BaTeO3 [#11]
functional: r2SCAN with spin–orbit coupling
Eg (r2SCAN+SOC): 3.14 eV
lab value: band gap 3.7 eV (powder, diffuse reflectance)

C4H10N16O8 [#2]
functional: r2SCAN with spin–orbit coupling
Eg (r2SCAN+SOC): 2.30 eV

C14H14O3S [#2]
functional: r2SCAN with spin–orbit coupling
Eg (r2SCAN+SOC): 2.83 eV

Ba3TiNb4O15 [P4bm]
functional: r2SCAN with spin–orbit coupling
Eg (r2SCAN+SOC): 2.87 eV

C12H15NO8S [#4]
functional: r2SCAN with spin–orbit coupling
Eg (r2SCAN+SOC): 5.24 eV

Ba3InB9O18 [#176]
functional: r2SCAN with spin–orbit coupling
Eg (r2SCAN+SOC): 5.65 eV

Na2YCuF8 [P-1]
functional: r2SCAN with spin–orbit coupling
Eg (r2SCAN+SOC): 1.80 eV

Sr4Pd4O11 [Pm]
functional: r2SCAN with spin–orbit coupling
Eg (r2SCAN+SOC): 0.24 eV

K2Y2ZrS6 [#12]
functional: r2SCAN with spin–orbit coupling
Eg (r2SCAN+SOC): 2.24 eV

Ca6N2Te3 [#167]
functional: r2SCAN with spin–orbit coupling
Eg (r2SCAN+SOC): 2.36 eV

TlNO2 [#152]
functional: r2SCAN with spin–orbit coupling
Eg (r2SCAN+SOC): 1.78 eV

PtSi3As2 [#1]
functional: r2SCAN with spin–orbit coupling
Eg (r2SCAN+SOC): 0.50 eV

C12H16N2O4Se [C2]
functional: r2SCAN with spin–orbit coupling
Eg (r2SCAN+SOC): 4.29 eV

Ag2ZrTeO6 [#225]
functional: r2SCAN with spin–orbit coupling
Eg (r2SCAN+SOC): 2.23 eV

CsVOBr4 [#5]
functional: r2SCAN with spin–orbit coupling
Eg (r2SCAN+SOC): 0.91 eV

ZnH2P2O7 [#15]
functional: r2SCAN with spin–orbit coupling
Eg (r2SCAN+SOC): 5.99 eV

CaPb3S4 [Cmmm]
functional: r2SCAN with spin–orbit coupling
Eg (r2SCAN+SOC): 0.20 eV

MoTeS [P63mc]
functional: r2SCAN with spin–orbit coupling
Eg (r2SCAN+SOC): 0.60 eV

C3H7N3O5 [#15]
functional: r2SCAN with spin–orbit coupling
Eg (r2SCAN+SOC): 5.42 eV

CsK2AsS4 [#121]
functional: r2SCAN with spin–orbit coupling
Eg (r2SCAN+SOC): 2.47 eV

Ba3SrTa2O9 [#194]
functional: r2SCAN with spin–orbit coupling
Eg (r2SCAN+SOC): 4.40 eV

KScW2O8 [#15]
functional: r2SCAN with spin–orbit coupling
Eg (r2SCAN+SOC): 3.63 eV

CsYMgCl6 [#149]
functional: r2SCAN with spin–orbit coupling
Eg (r2SCAN+SOC): 5.81 eV

Ra2SrPoO6 [#148]
functional: r2SCAN with spin–orbit coupling
Eg (r2SCAN+SOC): 2.36 eV

ordered Cs0.375Rb0.625H [#166]
functional: r2SCAN with spin–orbit coupling
Eg (r2SCAN+SOC): 2.59 eV

CdSbAsO6 [#163]
functional: r2SCAN with spin–orbit coupling
Eg (r2SCAN+SOC): 2.65 eV

C10H12CdN4O4 [#2]
functional: r2SCAN with spin–orbit coupling
Eg (r2SCAN+SOC): 4.17 eV

CaLa2ZrO6 [#148]
functional: r2SCAN with spin–orbit coupling
Eg (r2SCAN+SOC): 4.80 eV

Ba4GaNbO8 [#14]
functional: r2SCAN with spin–orbit coupling
Eg (r2SCAN+SOC): 3.65 eV

C18H16N4O2S [#1]
functional: r2SCAN with spin–orbit coupling
Eg (r2SCAN+SOC): 3.04 eV

Si(NH3)2F4 [#14]
functional: r2SCAN with spin–orbit coupling
Eg (r2SCAN+SOC): 7.58 eV

Na2Li3CuO4 [#12]
functional: r2SCAN with spin–orbit coupling
Eg (r2SCAN+SOC): 1.35 eV